Computed values

crystal; symmetry; case; lab value; method; result
BCaCo2Ga2; P4/mmm, No. 123; -; -; DFT-r2SCAN; "shear modulus G 77.8 GPa; modulus of elasticity 191 GPa; negative ratio of transverse to axial strain 0.23; density 6.03 g/cm^3; bulk modulus −V(∂P/∂V) 115 GPa; A^U 0.41"
AsTi; P63/mmc, No. 194; -; -; DFT-r2SCAN; "Ti 3d partial density of states at the Fermi level per eV per Ti atom 0.86; As 4s partial density of states at the Fermi level per eV per As atom 0.003; As 4p partial density of states at the Fermi level per eV per As atom 0.035"
Na5Np3O12; P-62m, No. 189; -; -; r2SCAN+U; electronic density of states at the Fermi level N(EF) 0.36 per eV per atom
CaIn2Sc; Fm-3m, No. 225; -; -; DFT-r2SCAN; mean atomic volume 25 Å³ per atom
Cl4Hf; C2/c, No. 15; -; -; r2SCAN+rVV10 shifted to the HSE06 gap; "RI (long-wavelength limit) 1.87; ion-clamped dielectric constant 3.50; RI at 589 nm 1.91; optical birefringence (λ → ∞) 0.077; optical birefringence at 589 nm 0.087; Abbe number 30"
Rb2Te6UY2; C2/m, No. 12; -; -; r2SCAN+rVV10; "conduction-band density-of-states effective mass 6.1 m₀; effective density of states at the conduction band edge at 300 K 3.8e+20 cm⁻³; energy offset of the next same-spin conduction band 0.02 eV; mh* 8.9 m₀; mdh* 9.9 m₀; effective valence band density of states (300 K) 7.8e+20 cm⁻³"
FeGa2Rh3; P4/mmm, No. 123; -; -; DFT-r2SCAN; "EFG tensor eigenvalue Vzz for Fe 0.84 ×10²¹ V/m²; asymmetry parameter of the electric field gradient at Fe 0.00; EFG tensor eigenvalue Vzz for Ga -0.96 ×10²¹ V/m²; asymmetry parameter of the electric field gradient at Ga 0.00; size of the Ga NMR quadrupolar coupling CQ 3.97 MHz; highest Ga NQR frequency 1.98 MHz"
Sc2HfAl9; P4/mmm; -; -; DFT-r2SCAN; worst-axis resistivity scaling figure of merit ρ0 × λ 17.0 ×10⁻¹⁶ Ω m²
AgB2F8In; P-3, No. 147; -; -; DFT-r2SCAN; "2p orbital population per B atom (occupied states) 0.8; B 2p-band center vs. VBM (occupied states) -6.71 eV; 2p orbital population per F atom (occupied states) 5.5; F 2p-band center vs. VBM (occupied states) -4.50 eV"
K6InSb3; P1; -; -; r2SCAN+rVV10; "mean atoms-in-molecules (AIM) basin volume for K 26.0 Å^3; mean atoms-in-molecules (AIM) basin volume for In 35.0 Å^3; mean atoms-in-molecules (AIM) basin volume for Sb 67.9 Å^3"
Ca5Cu2O12Rh2; P1, No. 1; -; -; r2SCAN+U; mean atomic volume 13 Å³ per atom
Ag2IrLa8; C2/m, No. 12; -; -; DFT-r2SCAN; "4d orbital population per Ag atom (occupied states) 9.7; Ag 4d-band center vs. EF (occupied states) -5.07 eV"
CoPt3Si4Y2; P-4m2, No. 115; -; -; DFT-r2SCAN; largest sphere-integrated spin magnetic moment 1.27 μB
GdYF6; P-6; -; -; DFT-r2SCAN; "EFG tensor eigenvalue Vzz for Gd -4.84 ×10²¹ V/m²; asymmetry parameter of the electric field gradient at Gd 0.00; size of the Gd NMR quadrupolar coupling CQ 149 MHz; highest Gd NQR frequency 74.3 MHz; EFG tensor eigenvalue Vzz for Y -2.16 ×10²¹ V/m²; asymmetry parameter of the electric field gradient at Y 0.00"
As2KNaO6; C2/c, No. 15; -; -; DFT-r2SCAN; "m*h,a 4.4 m₀; effective hole mass parallel to b 24 m₀; mh* (⊥ ab plane) 26 m₀"
Co2Ge2La; P4/nmm, No. 129; -; -; DFT-r2SCAN; "5d orbital population per La atom (occupied states) 2.3; La 5d-band center vs. EF (occupied states) -2.80 eV; 4f orbital population per La atom (occupied states) 0.2; La 4f-band center vs. EF (occupied states) -1.64 eV; 3d orbital population per Co atom (occupied states) 7.9; Co 3d-band center vs. EF (occupied states) -1.71 eV"
Cl6Co2KTl; C2/c, No. 15; -; -; r2SCAN+U+rVV10; "EFG tensor eigenvalue Vzz for Co -0.75 ×10²¹ V/m²; asymmetry parameter of the electric field gradient at Co 0.92; size of the Co NMR quadrupolar coupling CQ 7.61 MHz; highest Co NQR frequency 1.48 MHz"
O8RbScSe2; P-3, No. 147; -; -; DFT-r2SCAN; energy offset between the first and second valence bands 0.00 eV
TiNb3Ga2N2; P3m1; -; -; DFT-r2SCAN; electronic density of states at the Fermi level N(EF) 0.34 per eV per atom
La2MgZn2; P4/mbm, No. 127; -; -; DFT-r2SCAN; "La 5d partial density of states at the Fermi level per eV per La atom 1.43; La 4f partial density of states at the Fermi level per eV per La atom 0.11; Zn 3d partial density of states at the Fermi level per eV per Zn atom 0.012"
Co5Fe; P-62m, No. 189; -; -; DFT-r2SCAN; "dip position in the reflection spectrum 740 nm; dip reflectance 58 %"
TiTa4Ir5; P4/mmm; 193Ir Mössbauer spectrum; -; DFT-r2SCAN; average Mössbauer isomer shift (IS) referenced to iridium metal 0.99 mm/s
LaP3Ru4; P4/mmm, No. 123; -; -; DFT-r2SCAN; enthalpy of formation -0.9 eV/atom
NaO4V2; Pmc21, No. 26; -; NaO4V2 (C2/c): volume = 11.58 Å³/atom (293 K, diffraction); r2SCAN+U; mean atomic volume 10 Å³ per atom
AgCl3Na; R-3c, No. 167; -; -; DFT-r2SCAN; "⟨q_Bader⟩(Na) 0.91 e; ⟨q_Bader⟩(Ag) 0.84 e; ⟨q_Bader⟩(Cl) -0.58 e"
hexagonal H3Y; P-3c1, No. 165; -; optical gap = 2.8 eV, optical gap = 2.63 eV (hexagonal); DFT-HSE06; "theoretical direct band gap 0.37 eV; theoretical band gap including spin-orbit coupling 0.37 eV; theoretical smallest direct gap including spin–orbit coupling (SOC) 0.37 eV"
Br6InKTl2; R-3, No. 148; -; -; r2SCAN+rVV10; "3p orbital population per K atom (occupied states) 6.0; K 3p-band center vs. VBM (occupied states) -12.17 eV; 6s orbital population per Tl atom (occupied states) 2.0; Tl 6s-band center vs. VBM (occupied states) -3.26 eV; 6p orbital population per Tl atom (occupied states) 0.7; 5s orbital population per In atom (occupied states) 0.9"
Cl6CuLi2Pd; P1, No. 1; -; -; DFT-r2SCAN; magnetic moment per atom 0.0 μ_B/atom
Ni5ZnSe; P4/mmm; -; -; DFT-r2SCAN; "unscreened Drude ħω_p 1.86 eV; lowest unscreened intraband plasma energy over electric-field directions 1.74 eV; lowest plasmon frequency 16.30 eV; quasi-static Q_LSPR (−ε1/ε2) at 633 nm 0.65; fraction of incident sunlight absorbed by an opaque specimen 32 %; light transmittance τv of a 10 nm layer 24 %"
CrAuAl2; P4/mmm; -; -; DFT-r2SCAN; "free-carrier plasma frequency 4.66 eV; square root of the mean-square Fermi velocity 6.11 ×10⁵ m/s; interconnect figure of merit ρλ 14.9 ×10⁻¹⁶ Ω m²; lowest plasma frequency ωp 3.63 eV; ωp,max 6.23 eV; ρλ product along the best axis 8.57 ×10⁻¹⁶ Ω m²"
As2Cu2O7; C2/c, No. 15; -; -; r2SCAN shifted to the HSE06 gap; "index of refraction at 589 nm along a principal axis tilted 28° from a 1.74; principal index of refraction at λ = 589 nm with vibration direction 50° from c 1.89; refractive index along the b axis at 589 nm 1.95"
Bi2WO6; C2/m; -; -; DFT-r2SCAN; electron band mass 2.20 m₀